First-principles data

PBEsol run on calcium carbide (CaC2) in I4/mmm, (001) surface, 15.8 Å film finished: electron affinity χ = 4.8 eV
HSE06 run on Y2ScGaN4 in R3m, (11-20) surface, 6.6 Å film finished: electron affinity χ = 1.7 eV
r2SCAN run on S in Cmmm, (001) surface, 10.3 Å film finished: DOS within ~0.2 eV of EF = 0.490 states/eV per atom
PBE+D3 run on stishovite (SiO2) in P42/mnm, (100) surface, 8.5 Å film finished: theoretical VBM–CBM gap = 4.6 eV [measured: bulk SiO2 (P42/mnm): optical gap = 8.75 eV (single crystal, 290 K, optical absorption threshold)]